bismuth trioxide (Bi2O3) in R-3c, no. 167 | PET-OMat-S (machine-learned potential) | softest optical mode frequency at q = 0 (negative if unstable) 73.55 cm^-1
AgInSe2O8 in C2/m, no. 12 | DFT-PBEsol | ΔEf -0.80 eV atom⁻¹
NbIrZn intermetallic in Cmcm, no. 63 | MACE-MPA-0 (machine-learned potential) | softest optical mode frequency at q = 0 (negative if unstable) 64.90 cm^-1
AgCu5 in P4/mmm | optB88-vdW | average DOS within approximately ±0.2 eV of the Fermi level 0.299 states/eV per atom
Rb2LuGaBrCl5 in P1, no. 1 | DFT-PBEsol | bulk elastic modulus 19 GPa
TaRhNi2 intermetallic in P4/mmm, no. 123 | DFT-r2SCAN | phonon-limited in-plane resistivity ρab at 300 K 10.57 μΩ cm | 300 K lattice-scattering resistivity along c 11.22 μΩ cm | electron-phonon coupling strength λ 0.077 | mean free path of electrons at 300 K 46.35 nm
strontium lanthanum iron oxide (Sr2LaFeO6) in Fm-3m, no. 225 | HSEsol (remark: not the ground state) | softest optical mode frequency at q = 0 (negative if unstable) -162.8 cm^-1
ordered InP0.5Sb0.5 in Pmc21, no. 26 | PET-OMat-S (machine-learned potential) (remark: without LO-TO splitting) | highest optical phonon frequency at Γ 289 cm^-1
lutetium scandium hafnium germanide (LuScHf2Ge8) in Cm, no. 8 | optB86b-vdW | average DOS within approximately ±0.4 eV of the Fermi level 0.309 states/eV per atom
Cs2SrMgBi2 in P-4m2 | DFT-HSE06 | ΔEf -0.68 eV atom⁻¹
TiSiC2 in P63mc, no. 186 | PET-OMat-S (machine-learned potential) | volume 11.9 A^3/atom
InBNP in P3m1, no. 156, pressurized to 10 GPa | DFT-PBEsol (remark: without LO-TO splitting) | highest optical phonon frequency at Γ 982 cm^-1
WRuAg2 intermetallic in Amm2, no. 38 | r2SCAN+SOC | ΔEf 0.63 eV atom⁻¹
Ta2HfVN4 in P4mm | MACE-MPA-0 (machine-learned potential) | bulk elastic modulus 311 GPa
ScGaAl2N4 in P-42m, -1.5% uniaxial strain along [001] | PBEsol on HSE06 bands + SOC | directionally averaged electron mobility at 300 K 379.5 cm²/Vs | electron mobility μe in the loading direction at T = 300 K 364.8 cm²/Vs | mean transverse electron mobility (⊥ to the loading axis, 300 K) 386.9 cm²/Vs
iron dioxide (FeO2) in P42nm, no. 102 | mTASK | net spin moment 0.00 μ_B/atom
Cu2ZrP2 in P-3m1 | SOGGA11 | volume 16.3 A^3/atom
ordered MoS1.75Se0.25 in Cm, no. 8 | HSE06+D3(BJ) | computed lowest direct bandgap 1.944 eV | directional harmonic mean hole mass ⟨1/mh*⟩⁻¹ 0.634 m₀
SrTiPt intermetallic in P4/nmm, no. 129, lattice parameters set to SrHfPt values | DFT (LDA) | average DOS within approximately ±0.2 eV of the Fermi level 1.044 states/eV per atom
BeMg3S3Se in R3m, no. 160 | DFT-PBEsol | softest optical mode frequency at q = 0 (negative if unstable) 36.95 cm^-1 | mean clamped-ion dielectric constant 4.630 | isotropically averaged refractive index n(λ → ∞) 2.152 | birefringence Δn (ne − no) -0.020
TaPt3 intermetallic in P4/mmm, no. 123 | MS-PBEl | volume 15.4 A^3/atom [expt.: TaPt3 (Pmmn): volume 15.39 Å³/atom (diffraction)]
titanium hafnium tungsten carbide (TiHfWC3) in Imm2, no. 44 | PET-OMAD-S (machine-learned potential) | softest optical mode frequency at q = 0 (negative if unstable) 123.2 cm^-1
Cd2SnPbGe2P2As2 in P1 | DFT-r2SCAN | average DOS within approximately ±0.2 eV of the Fermi level 0.062 states/eV per atom
Hf2TiCN2 in I4/mmm, no. 139, lattice parameters set to Hf2ZrCN2 values | DFT-HSE06 | average DOS within approximately ±0.2 eV of the Fermi level 0.245 states/eV per atom
AgLiCdSiS4 in I-4, no. 82 | DFT-PBEsol | elastic constant C13 43.51 GPa | elastic constant C33 65.93 GPa | elastic constant C44 22.06 GPa | Poisson's ratio (Hill) 0.344 | polycrystalline longitudinal elastic wave velocity vl 4.561 km/s | polycrystalline transverse sound velocity 2.226 km/s
PtRuCuAl3 intermetallic in Pmm2, no. 25 | DFT-r2SCAN | electron-phonon coupling strength λ 0.339 | mean free path of electrons at 300 K 6.782 nm
Mg2Hf2Pd intermetallic in I4/mmm, no. 139 | DFT-HSE06 (remark: without LO-TO splitting) | highest optical phonon frequency at Γ 247 cm^-1
ZnAl2Se4 in I-4 | PET-OMAD-S (machine-learned potential) | ΔEf -0.79 eV atom⁻¹
RuPdAs in P4/nmm | HISS | average DOS within approximately ±0.2 eV of the Fermi level 0.719 states/eV per atom
zirconium tantalum carbide (Zr3TaC) in Pm-3m, no. 221 | PET-MAD-S 1.6 (machine-learned potential) | volume 18.9 A^3/atom
InSbGeTe4 in R3m, no. 160 | TASK | electron effective mass m* 0.20 m₀
Zr2Al in P63/mmc, on the lattice of Ti2Al | PET-MAD-S 1.6 (machine-learned potential) (remark: without LO-TO splitting) | highest optical phonon frequency at Γ 412 cm^-1